Calculated properties

formula & space group & case & functional & remark & result & experiment \\
\hline
Hg3STe2 & I-4m2 & - & PBEsol & - & wavenumber of the lowest-lying optical phonon at the Brillouin zone centre (negative if imaginary) 15.71 1/cm & - \\
Ti3MoPt & Cmcm & (001) surface, 6.6 Å film & r²SCAN & - & density of states within about 0.2 eV of the Fermi energy 0.875 states/eV per atom & - \\
MnPtSe4 & C2/m & 2D sheet, 1L & rev-vdW-DF2+U & not the ground state; doubtful & electron work function 5.5 eV & - \\
Nb2TiMoC4 & I-4m2 & (100) surface, 11.0 Å film & r2SCAN+D3(BJ)-ATM & - & density of states within about 0.2 eV of the Fermi energy 0.405 states/eV per atom & - \\
ordered Mg0.75Zn0.25Se & I-42m & - & SCAN+rVV10 & - & hole effective mass (harmonic mean over directions) 0.483 m₀ & - \\
InGaSe2 & Imm2 & sheet, 2 layers & rev-vdW-DF2 & - & valence band maximum below the vacuum level 5.8 eV & - \\
FeGaV2 & Ama2 & neutral vanadium on the gallium site, 32-atom supercell, referenced to the pure elements & LDA & doubtful: it includes the strain energy of another functional's geometry & defect formation enthalpy ΔHf 0.9 eV & - \\
CoGaZr4 & P4/mcc & - & PET-OMat-S (machine-learned potential) & - & enthalpy of formation -0.4 eV atom⁻¹ & - \\
C2HfN4Ti5 & Pmm2 & Mn_Ti (site 5 of 5), 1-in-20 replacement & r²SCAN & - & near-EF spin polarization -1.53 % & - \\
Al2Zn13 & R-3m & neutral Al_Zn (9-fold site), in the zinc-rich limit, using a cell of 30 atoms & HSE06 & doubtful: it includes the strain energy of another functional's geometry & defect formation enthalpy ΔHf -0.9 eV & - \\
4H-Ag & P63/mmc & (10-11) surface, 9.0 Å film & PBEsol & - & surface energy γ 1.1 J m⁻² & Ag (Fm-3m): mean surface energy 1.14 J/m² (crystal-vapor) \\
BaPbHf2O6 & Amm2 & neutral Hf vacancy, 40-atom cell & r²SCAN & - & mean outward NN displacement Δr around the defect 0.116 Å; maximum host-atom displacement 1.089 Å & - \\
Ni6Pt5V & Immm & - & PET-OMat-S (machine-learned potential) & without LO-TO splitting & highest Γ-point phonon frequency 241 1/cm & - \\
Al3Fe2Ir(101) slab & P4/mmm & 11.0-Å-thick slab & r²SCAN & doubtful & electron work function 4.1 eV & - \\
AsRhTe & P213 & - & r²SCAN & - & K0 129 GPa & - \\
Al6CoGa2(10-10) slab & P-62m & 11.8-Å-thick slab & OFR2 & - & electron work function 4.2 eV & - \\
AsGa4InP4 & R3m & neutral P_Ga (site 4 of 4), 30-atom supercell, referenced to the pure elements & MACE-MPA-0 (machine-learned potential) & - & defect formation enthalpy ΔHf 2.2 eV & - \\
As2LaZn2 & - & thin film exposing the (10-11) face, film thickness ~10 Å, plane indexed on the ordered lattice, Mg replacing the outermost Zn atoms & r²SCAN & - & density of states within about 0.2 eV of the Fermi energy 0.377 states/eV per atom & - \\
MgCd3S2Se2 & R3m & (11-20) surface, 6.3 Å film & HSE06 & - & theoretical minimum direct band gap 2.750 eV & - \\
As2Ga5PSb2 & Cm & - & r²SCAN & - & effective mass of electrons 0.05 m₀ & - \\
Cu2GaZr(10-10) slab & P63/mmc & 7.2-Å-thick slab & PBEsol & - & surface energy γ 2.3 J m⁻² & - \\
CuIn4Pd15 & P4/mmm & neutral N_i, 40-site supercell & PBEsol & - & density of states within about 0.4 eV of the Fermi energy 0.755 states/eV per atom & - \\
Ag15AuIn4 & P4/mmm & Si_In (site 2 of 2), 1-in-8 replacement & r²SCAN & doubtful: the cell, or its vacuum, may be too small for this result & mean distance between the dopant and its 12 nearest neighbours 2.889 Å & - \\
MgZn3Se2Te2 & Cmm2 & - & r2SCAN-L & - & enthalpy of formation -0.8 eV atom⁻¹ & - \\
MgY4AuZn2 & R-3m & - & WC & - & density of states within about 0.4 eV of the Fermi energy 0.859 states/eV per atom & - \\
Ag5Au4(110) slab & I4/mmm & 18.3-Å-thick slab & r²SCAN & - & theoretical band gap 0.0 eV & - \\
Mn2Ag2AlS6 & C2/m & (010) surface, 10.1 Å film & HSEsol & doubtful & E_vac − E_CBM 5.3 eV & - \\
InPt2Sc & P4/mmm & - & PET-MAD-S 1.6 (machine-learned potential) & - & Hill shear modulus 32.43 GPa; Young's modulus (Voigt–Reuss–Hill average) 90.04 GPa; single-crystal elastic constant C11 153.4 GPa; single-crystal elastic constant C12 137.9 GPa; single-crystal elastic constant C13 114.4 GPa; single-crystal elastic constant C33 167.7 GPa & - \\
Co2NiRb2S4 & Fmmm & Au_Ni, 1-in-4 replacement & PBEsol & - & total magnetic moment per cell 7 μ_B; maximum spin magnetic moment on a single atom 0.879 μ_B & - \\
half-Heusler NiSbSc(110) slab & F-43m & 8.5-Å-thick slab & HSE06 & - & theoretical minimum direct band gap 0.546 eV & - \\
orthorhombic copper germanate & - & - & rev-vdW-DF2 & - & density of states within about 0.4 eV of the Fermi energy 0.216 states/eV per atom; near-EF spin polarization -39.27 %; maximum spin magnetic moment on a single atom 0.584 μ_B & - \\
ordered Rb0.5K0.5C & Pnma & - & HSE06 & - & cell length a 7.901 Å; length of lattice vector b 5.756 Å; unit-cell edge length c 9.022 Å; ρ 2.405 g/cm^3; mean nearest-neighbour distance 2.168 Å; min. internuclear distance 1.256 Å & a = 8.086, b = 5.218, c = 9.584 Å (298 K, laboratory powder X-ray diffraction, on the paper's own axes) \\